Calculated properties

PET-OMat-S (machine-learned potential) run on monoclinic indium aluminum nitride In₅Al₂N₇ (No. 5), (001) in-plane biaxial strain of -1.6% finished: energy relative to the unstrained structure = 5.145 meV/atom, mean in-plane normal stress in the tension-positive convention = -3.678 GPa
DFT-r2SCAN run on scandium niobium selenide ScNbSe₆, 2D sheet, using the LuNbSe₆ cell parameters finished: DOS within ~0.2 eV of E_F = 0.239 states/eV per atom
MACE-MPA-0+D3(BJ) (machine-learned potential) run on wurtzite cadmium(II) telluride (No. 186), ε_[0001] = -1.5%, uniaxial finished: volume per atom = 34.9 Å3/atom [experiment: unstrained CdTe (F-43m): volume 34.01 Å³/atom (diffraction)]
PET-OMAD-S+D3(BJ) (machine-learned potential) run on tetradymite-type Sb₂SeTe₂, +1.6% biaxial strain in (0001), no Poisson relaxation finished: energy relative to the unstrained structure = 4.635 meV/atom, mean in-plane normal stress in the tension-positive convention = 1.571 GPa
DFT-PBE run on wurtzite gallium monophosphide (No. 186) finished: volume per atom = 20.8 Å3/atom [experiment: GaP (F-43m): volume 20.24 Å³/atom (diffraction)]
RPBE run on hexagonal Na₆PBi (No. 187), (0001) in-plane biaxial strain of +2.25% finished: volume per atom = 30.3 Å3/atom
HSE06+D3(BJ) run on HgZn3Se2Te2 (P3m1), +1.5% biaxial strain in the (0001) plane finished: calculated band gap = 0.48 eV
DFT-PBEsol run on RuNi (P4/mmm), +3% uniaxial strain along [100] finished: lattice parameter c = 3.572 angstrom, mass per unit volume = 11.05 g/cc, average nearest-neighbor distance = 2.548 angstrom, minimum first-shell coordination distance d_min of Ni = 2.548 angstrom, distance from Ni to its farthest first-shell neighbor = 2.639 angstrom, average strain perpendicular to the loading direction = -1.068 %
DFT-r2SCAN run on tetragonal barium aluminum titanium oxide BaAl₂TiO₆ (No. 123) finished: formation energy from the elements = -2.87 eV atom⁻¹
DFT-PBE run on monoclinic SnGeSi₂O₈ (No. 6), at 5 GPa finished: calculated E_g^dir = 2.274 eV
DFT-PBE run on orthorhombic intermetallic NbW₂Mo₂ (No. 69), ε_[100] = +2%, uniaxial finished: volume per atom = 16.5 Å3/atom
DFT-PBE run on Ta2N (P-31m), +1.2% uniaxial strain along [0001] finished: unit cell dimension a = 5.295 angstrom, lattice parameter c = 5.021 angstrom, mass per unit volume = 15.36 g/cc, average nearest-neighbor distance = 2.161 angstrom, minimum first-shell coordination distance d_min of Ta = 2.157 angstrom, distance from Ta to its farthest first-shell neighbor = 2.175 angstrom [experiment: unstrained Ta2N (P63/mmc): density 15.6 g/cm³ (300 K, bulk material); unstrained Ta2N (β, P-31m): a = 5.285, c = 4.919 Å]
HSE06@PBE run on monoclinic lead tin oxide Pb₃SnO₄ (No. 6), (001) in-plane biaxial strain of +2% finished: calculated band gap = 2.43 eV
DFT-PBE run on monoclinic Si₆C₅Ge (No. 8), (001) in-plane biaxial strain of +1.2% finished: distance from Ge to its farthest first-shell neighbor = 2.280 angstrom, out-of-plane strain normal to (001) = -0.491 %
DFT-PBEsol run on orthorhombic Sc₄Li₁₂SO₁₁ (No. 38) finished: volume per atom = 11.6 Å3/atom
DFT-PBEsol run on Sn₂Ge₂S₄TeSe₃, 2D sheet, -1.6% equibiaxial in-plane strain finished: energy relative to the unstrained structure = 6.431 meV/atom, avg. in-plane σ_2D (tension > 0) = -1.653 N/m
DFT-PBEsol run on BaPbZr2O6 (I4mm), +0.5% uniaxial strain along [100] finished: calculated band gap = 3.29 eV
DFT-PBE run on Cd3Hg2Te5 (R3m) finished: volume per atom = 36.5 Å3/atom
DFT-r2SCAN run on orthorhombic ordered Ge₀.₂₅Si₀.₇₅ (No. 25), at 4 GPa finished: calculated band gap = 0.58 eV
DFT-PBE run on orthorhombic tantalum titanium niobium oxide Ta₂TiNbO₈ (No. 44) (remark: doubtful) finished: maximum site-projected spin moment = 0.606 μB
DFT-PBE run on CuInIr4O8 (F-43m), +2.4% uniaxial strain along [110] finished: DOS within ~0.4 eV of E_F = 0.327 states/eV per atom, energy relative to the unstrained structure = 2.112 meV/atom, uniaxial stress σ (positive in tension) = 2.418 GPa
rev-vdW-DF2 run on hexagonal molybdenum vanadium sulfide MoVS₄ (No. 187), ε_[11̄00] = -2%, uniaxial finished: unit cell dimension a = 3.121 angstrom, lattice parameter c = 12.11 angstrom, mass per unit volume = 4.418 g/cc, average nearest-neighbor distance = 2.363 angstrom, minimum first-shell coordination distance d_min of V = 2.335 angstrom, distance from V to its farthest first-shell neighbor = 2.351 angstrom
DFT-PBEsol run on HfZrNb2O8 (P2) finished: volume per atom = 12.0 Å3/atom
WC run on trigonal magnesium cadmium zinc selenide Mg₂CdZn₃Se₆ (No. 156) finished: calculated E_g^dir = 1.165 eV
DFT-PBE run on tetragonal zinc(II) fluoride, sheared by +2.25% between the [001] and [100] axes finished: energy relative to the unstrained structure = 0.625 meV/atom, shearing stress = 0.714 GPa
vdW-DF-C09 run on orthorhombic lead bismuth tantalum oxide Pb₂BiTaO₆ (No. 53) finished: lowest q = 0 optical phonon frequency ν_opt (minus sign if imaginary) = -153.6 1/cm
DFT (LDA) run on rhombohedral ordered SnS₁.₂₅Se₀.₇₅ (No. 160), (0001) in-plane biaxial strain of -1.6% finished: energy relative to the unstrained structure = 4.217 meV/atom, mean in-plane normal stress in the tension-positive convention = -1.788 GPa
DFT-PBEsol run on tetragonal hafnium zirconium titanium nitride HfZrTiN₃ (No. 107), (100) in-plane biaxial strain of +2.25% finished: calculated band gap = 0.00 eV
PBE0@PBE run on monoclinic CdPbTe₂O₆ (No. 6) finished: calculated band gap = 3.29 eV
DFT-PBEsol run on tetragonal SrGeTi₂O₆ (No. 99) finished: mass per unit volume = 4.554 g/cc, average nearest-neighbor distance = 1.941 angstrom, unit cell dimension a = 5.317 angstrom, lattice parameter c = 4.540 angstrom, average Ge-site bond length (8 nearest neighbors) = 2.530 angstrom
Stillinger-Weber (force field) run on Mo₃S₄Se₂, 2D sheet, -1% equibiaxial in-plane strain finished: lowest q = 0 optical phonon frequency ν_opt (minus sign if imaginary) = 109.3 1/cm
DFT-r2SCAN run on orthorhombic thorium iron nitride Th₂FeN₃ (No. 71) finished: volume per atom = 14.1 Å3/atom